According to PBEsol, cristobalite-type BAsO4 (+3% biaxial strain in the (110) plane) has an average volume per atom of 12.1 Å3/atom. In experiments on unstrained BAsO4 (I-4), the volume is 11.26 Å³/atom (diffraction).